{"compound": "BaSrTi2O6", "space_group": "R3m", "system": "-3% biaxial strain in the (0001) plane", "method": "DFT (PBE)", "a-axis lattice constant [Å]": 5.488, "unit-cell edge length c [Å]": 14.14, "density [g/cc]": 5.629, "avg. NN distance r_NN [Å]": 2.051, "minimum first-shell coordination distance d_min of Ti [Å]": 1.882, "longest center-to-vertex distance in the Ti coordination polyhedron [Å]": 1.884}
{"compound": "tetragonal Ni3La4O10", "method": "PBE+U", "a-axis lattice constant [Å]": 3.876, "unit-cell edge length c [Å]": 28.00, "measured": "a = 3.843, c = 27.942 Å (single crystal, 301.15 K, single-crystal X-ray diffraction)"}
{"compound": "FeRe3Hf9Sb", "space_group": "P63/mmc", "method": "DFT (PBE)", "a-axis lattice constant [Å]": 8.696, "unit-cell edge length c [Å]": 8.622}
{"compound": "NiAs-type CrTe", "space_group": "P63/mmc", "system": "-1.2% biaxial strain in the (11-20) plane", "method": "DFT (PBEsol)", "a-axis lattice constant [Å]": 4.001, "unit-cell edge length c [Å]": 5.857, "density [g/cc]": 7.283, "avg. NN distance r_NN [Å]": 2.735, "minimum first-shell coordination distance d_min of Cr [Å]": 2.735, "longest center-to-vertex distance in the Cr coordination polyhedron [Å]": 2.928, "measured": "unstrained CrTe (P63/mmc): a = 3.97, c = 6.19 Å (295 K, X-ray diffraction)"}
{"compound": "CdPb3S4", "space_group": "R-3m", "system": "+2% biaxial strain in the (0001) plane", "method": "DFT (PBE)", "a-axis lattice constant [Å]": 4.242, "unit-cell edge length c [Å]": 39.89, "density [g/cc]": 6.911, "avg. NN distance r_NN [Å]": 2.938, "minimum first-shell coordination distance d_min of Pb [Å]": 2.999, "longest center-to-vertex distance in the Pb coordination polyhedron [Å]": 3.012}
{"compound": "FeBaBO4", "space_group": "Cccm", "method": "PBE+U", "a-axis lattice constant [Å]": 9.279, "b-axis lattice constant [Å]": 16.63, "unit-cell edge length c [Å]": 6.206}
{"compound": "PtNi", "space_group": "R-3m", "system": "+1% biaxial strain in the (0001) plane", "method": "DFT (PBE)", "a-axis lattice constant [Å]": 2.741, "unit-cell edge length c [Å]": 12.66, "density [g/cc]": 15.35, "avg. NN distance r_NN [Å]": 2.638, "minimum first-shell coordination distance d_min of Ni [Å]": 2.638, "longest center-to-vertex distance in the Ni coordination polyhedron [Å]": 2.741}
{"compound": "ZrHf3C2N2", "space_group": "I4/mmm", "system": "-1.5% biaxial strain in the (001) plane", "method": "DFT (r2SCAN)", "a-axis lattice constant [Å]": 4.524, "unit-cell edge length c [Å]": 9.235, "density [g/cc]": 11.93, "avg. NN distance r_NN [Å]": 2.262, "minimum first-shell coordination distance d_min of C [Å]": 2.262, "longest center-to-vertex distance in the C coordination polyhedron [Å]": 2.334}
{"compound": "PbSc2SrO6", "space_group": "P4/mmm", "system": "at 3 GPa", "method": "DFT (PBEsol)", "a-axis lattice constant [Å]": 4.055, "unit-cell edge length c [Å]": 8.134, "density [g/cc]": 5.968, "avg. NN distance r_NN [Å]": 2.192, "minimum first-shell coordination distance d_min of Pb [Å]": 2.867, "longest center-to-vertex distance in the Pb coordination polyhedron [Å]": 2.936}
{"compound": "TiSiO4", "space_group": "F-43m", "system": "started as F-43m", "method": "DFT (PBEsol)", "a-axis lattice constant [Å]": 7.908, "density [g/cc]": 1.880, "avg. NN distance r_NN [Å]": 1.655, "minimum nearest-neighbour distance for Ti [Å]": 1.797}
{"compound": "GaLiO2", "space_group": "P4/mmm", "system": "-0.8% uniaxial strain along [001]", "method": "DFT-LDA", "a-axis lattice constant [Å]": 2.916, "unit-cell edge length c [Å]": 3.739, "density [g/cc]": 5.674, "avg. NN distance r_NN [Å]": 1.870, "minimum first-shell coordination distance d_min of Li [Å]": 1.870, "longest center-to-vertex distance in the Li coordination polyhedron [Å]": 2.062, "measured": "unstrained GaLiO2 (orthorhombic, class 2mm, Pna21): density 4.19 g/cm³"}
{"compound": "anti-CdCl2-type Cs2O", "system": "at 1 GPa", "method": "DFT (r2SCAN)", "a-axis lattice constant [Å]": 4.146, "unit-cell edge length c [Å]": 19.16, "density [g/cc]": 4.922, "avg. NN distance r_NN [Å]": 2.832, "minimum first-shell coordination distance d_min of O [Å]": 2.832, "longest center-to-vertex distance in the O coordination polyhedron [Å]": 2.832, "measured": "Cs2O (R-3m) at ambient pressure: a = 4.256, c = 18.99 Å (X-ray powder diffraction), density 4.65 g/cm³"}
{"compound": "Sn6V6Y", "space_group": "P6/mmm", "method": "DFT (PBE)", "a-axis lattice constant [Å]": 5.508, "unit-cell edge length c [Å]": 9.259, "measured": "a = 5.52, c = 9.168 Å (MgFe6Ge6-type hexagonal, single crystal, 300 K, single-crystal X-ray diffraction)"}
{"compound": "TiSnSrBaO6", "space_group": "Pmmm", "system": "+1% uniaxial strain along [001]", "method": "DFT (PBEsol)", "a-axis lattice constant [Å]": 4.020, "b-axis lattice constant [Å]": 5.655, "unit-cell edge length c [Å]": 5.748, "density [g/cc]": 6.195, "avg. NN distance r_NN [Å]": 2.149, "minimum first-shell coordination distance d_min of Sr [Å]": 2.822}
{"compound": "EuIr4Al8", "space_group": "I4/mmm", "method": "PBE+U", "a-axis lattice constant [Å]": 8.743, "unit-cell edge length c [Å]": 5.529}
{"compound": "MoTaS3Se", "space_group": "P3m1", "system": "-2% biaxial strain in the (0001) plane", "method": "PBE+D3(BJ)", "a-axis lattice constant [Å]": 3.191, "unit-cell edge length c [Å]": 12.26, "density [g/cc]": 6.939, "avg. NN distance r_NN [Å]": 2.442, "minimum first-shell coordination distance d_min of Mo [Å]": 2.407, "longest center-to-vertex distance in the Mo coordination polyhedron [Å]": 2.408}
{"compound": "C49-TiSi2", "system": "+0.75% biaxial strain in the (001) plane", "method": "DFT (PBEsol)", "a-axis lattice constant [Å]": 3.543, "b-axis lattice constant [Å]": 13.45, "unit-cell edge length c [Å]": 3.542, "density [g/cc]": 4.094, "avg. NN distance r_NN [Å]": 2.490, "minimum first-shell coordination distance d_min of Si [Å]": 2.395, "measured": "TiSi2 (Cmcm): a = 3.55, b = 13.49, c = 3.55 Å (film, X-ray diffraction, on the paper's own axes); unstrained TiSi2 (C49, Cmcm): density 3.85 g/cm³ (X-ray)"}
{"compound": "Pb2BaAs2O8", "space_group": "P1", "system": "-2% biaxial strain in the (010) plane", "method": "DFT (PBEsol)", "a-axis lattice constant [Å]": 5.493, "b-axis lattice constant [Å]": 5.815, "unit-cell edge length c [Å]": 7.464, "density [g/cc]": 7.049, "avg. NN distance r_NN [Å]": 1.884, "minimum first-shell coordination distance d_min of Pb [Å]": 2.341}
{"compound": "Ti4CoSi", "space_group": "P4/mcc", "method": "DFT (PBE)", "a-axis lattice constant [Å]": 6.043, "unit-cell edge length c [Å]": 5.021}
{"compound": "NiSb2VO6", "space_group": "P21/c", "method": "PBE+U", "a-axis lattice constant [Å]": 5.403, "b-axis lattice constant [Å]": 5.827, "unit-cell edge length c [Å]": 9.564, "angle β between the conventional lattice vectors a and c [degrees]": 122.6}
{"compound": "ScB3P4", "space_group": "Imm2", "system": "at 3 GPa", "method": "rVV10", "a-axis lattice constant [Å]": 3.201, "b-axis lattice constant [Å]": 10.28, "unit-cell edge length c [Å]": 7.422, "density [g/cc]": 2.737, "avg. NN distance r_NN [Å]": 1.950, "mean first-shell distance at the P site [Å]": 1.902}
{"compound": "ScLaO3", "space_group": "P3m1", "system": "at 4 GPa", "method": "DFT (r2SCAN)", "a-axis lattice constant [Å]": 3.674, "unit-cell edge length c [Å]": 5.758, "density [g/cc]": 5.718, "avg. NN distance r_NN [Å]": 2.185, "minimum first-shell coordination distance d_min of Sc [Å]": 1.995, "longest center-to-vertex distance in the Sc coordination polyhedron [Å]": 2.135, "measured": "ScLaO3 (perovskite, Pnma) at ambient pressure: density 5.786 g/cm³ (from unit-cell volume)"}
{"compound": "low quartz (SiO2)", "system": "-1.5% biaxial strain in the (0001) plane", "method": "DFT (PBEsol)", "a-axis lattice constant [Å]": 4.884, "unit-cell edge length c [Å]": 5.468, "density [g/cc]": 2.650, "avg. NN distance r_NN [Å]": 1.620, "minimum first-shell coordination distance d_min of O [Å]": 1.620, "longest center-to-vertex distance in the O coordination polyhedron [Å]": 1.625, "measured": "unstrained SiO2 (α-quartz (low quartz), P3121): density 2.65 g/cm³; unstrained SiO2 (α-quartz, P3121): a = 4.91, c = 5.371 Å (polycrystal, natural mineral in ore, XRD Rietveld refinement)"}
{"compound": "Mo2Ti", "space_group": "Fmmm", "system": "-1% uniaxial strain along [010]", "method": "DFT (PBE)", "a-axis lattice constant [Å]": 3.160, "b-axis lattice constant [Å]": 4.524, "unit-cell edge length c [Å]": 13.32, "density [g/cc]": 8.367, "avg. NN distance r_NN [Å]": 2.709, "minimum first-shell coordination distance d_min of Ti [Å]": 2.740}
{"compound": "HfZrMo4N6", "space_group": "P312", "system": "+0.5% biaxial strain in the (0001) plane", "method": "DFT (r2SCAN)", "a-axis lattice constant [Å]": 5.084, "unit-cell edge length c [Å]": 5.736, "density [g/cc]": 9.538, "avg. NN distance r_NN [Å]": 2.202, "minimum first-shell coordination distance d_min of Zr [Å]": 2.259, "longest center-to-vertex distance in the Zr coordination polyhedron [Å]": 2.259}
{"compound": "NbTa3C4", "space_group": "Pmmm", "method": "DFT (PBE)", "a-axis lattice constant [Å]": 3.173, "b-axis lattice constant [Å]": 4.466, "unit-cell edge length c [Å]": 6.345, "density [g/cc]": 12.63, "avg. NN distance r_NN [Å]": 2.233}
{"compound": "GeS", "system": "nanosheet", "method": "DFT (PBE)", "a-axis lattice constant [Å]": 3.636, "avg. NN distance r_NN [Å]": 2.424, "height difference Δz between the highest and lowest atoms [Å]": 2.568, "minimum first-shell coordination distance d_min of S [Å]": 2.424, "longest center-to-vertex distance in the S coordination polyhedron [Å]": 2.461}
{"compound": "BiZn", "space_group": "Pbca", "method": "DFT (PBEsol)", "a-axis lattice constant [Å]": 6.378, "b-axis lattice constant [Å]": 7.946, "unit-cell edge length c [Å]": 8.294, "density [g/cc]": 8.670, "avg. NN distance r_NN [Å]": 2.686, "minimum first-shell coordination distance d_min of Bi [Å]": 2.730}
{"compound": "FeRuBi2O6", "space_group": "Pmm2", "method": "DFT (PBE)", "remark": "doubtful", "a-axis lattice constant [Å]": 3.814, "b-axis lattice constant [Å]": 7.646, "unit-cell edge length c [Å]": 4.785, "density [g/cc]": 7.984, "avg. NN distance r_NN [Å]": 2.001}
{"compound": "Zn8S5Se3", "space_group": "P3m1", "system": "-2% uniaxial strain along [1-100]", "method": "DFT (r2SCAN)", "a-axis lattice constant [Å]": 3.829, "unit-cell edge length c [Å]": 25.52, "density [g/cc]": 4.651, "avg. NN distance r_NN [Å]": 2.352, "minimum first-shell coordination distance d_min of Se [Å]": 2.404, "longest center-to-vertex distance in the Se coordination polyhedron [Å]": 2.455}
{"compound": "Ga2InAs3", "space_group": "P3m1", "system": "at 1.5 GPa", "method": "DFT (PBEsol)", "a-axis lattice constant [Å]": 4.073, "unit-cell edge length c [Å]": 10.02, "density [g/cc]": 5.527, "avg. NN distance r_NN [Å]": 2.461, "mean As-site bond distance (CN = 4) [Å]": 2.499}
{"compound": "Al3Sc4N7", "space_group": "R-3m", "system": "-1% biaxial strain in the (0001) plane", "method": "DFT (r2SCAN)", "a-axis lattice constant [Å]": 3.027, "unit-cell edge length c [Å]": 52.48, "density [g/cc]": 4.292, "avg. NN distance r_NN [Å]": 2.131, "minimum first-shell coordination distance d_min of Al [Å]": 2.077, "longest center-to-vertex distance in the Al coordination polyhedron [Å]": 2.097}